First-principles data

Within PBEsol, anatase TiO₂ (I4₁/amd) is found to have a calculated band gap of 2.14 eV. When TiO2 (I41/amd) is measured, the band gap is 3.2 eV (anatase).
Within PBEsol, a (11-20)-oriented CdHgZnTe₃ surface (P3m1) (film thickness 4.5 Å) is found to have a calculated band gap of 1.83 eV.
Ga₂Al₂SbAs₃ (Cm) was studied in PW91, where its calculated band gap equals 0.33 eV.
Within HSE06@PBE, a 2D slab of Janus SnSSe (2-layer-thick film) is found to have a calculated band gap of 1.45 eV. Measurements on SnSSe (alloy, P-3m1) find a band gap of 1.59 eV (nanostructure, diffuse reflectance).
MgSn₃O₄ (I4mm) was studied in PBE0@PBE, where its calculated band gap equals 2.59 eV.
Within r²SCAN, a slab model of the (010) surface of ordered Cs₀.₅Rb₀.₅ (thickness t ≈ 13 Å (ordered-cell indices), Ba substitution at the outermost Cs sites) is found to have a calculated band gap of 0.00 eV.
Within PBEsol, Li₄NH (I4₁/a) is found to have a calculated band gap of 1.92 eV.
LiCuCl₂ (P3m1) was studied in r²SCAN, where its calculated band gap equals 1.79 eV.
A sheet of GaSe (P-6m2) (2 layers) was studied in HSE06@PBE, where its calculated band gap equals 2.23 eV. Experiment gives GaSe (trilayer, P-6m2) a band gap of 2.3 eV (few layers, film, 3 layers, scanning tunnelling spectroscopy).
Within PBEsol+D3(BJ), SnSiO4 (P-421m) is found to have a calculated band gap of 2.09 eV.
Within PBEsol, a (100)-oriented Ti₂GaSeS₂ surface (C2) (film thickness 14.1 Å) is found to have a calculated band gap of 0.00 eV.
Within WC, a (100)-oriented AgInSe₂ surface (P4/nmm) (film thickness 3.9 Å) is found to have a calculated band gap of 0.00 eV. Measurements on bulk AgInSe2 (chalcopyrite, I-42d) find a band gap of 1.24 eV (300 K).
Within HSE06@PBE, a 2D slab of PdPtSe₂S₂ (P-1) (1L) is found to have a calculated band gap of 2.07 eV.
Within HSE06@PBE, a (010)-oriented LaYO₃ surface (P2₁/m) (film thickness 3.7 Å) is found to have a calculated band gap of 4.54 eV.
Within HSE06, YCN (C2/m) is found to have a calculated band gap of 1.65 eV.
Within HSE06+D3(BJ), a 2D slab of ordered In₀.₅Ga₀.₅Se (P3m1) (1L) is found to have a calculated band gap of 2.46 eV.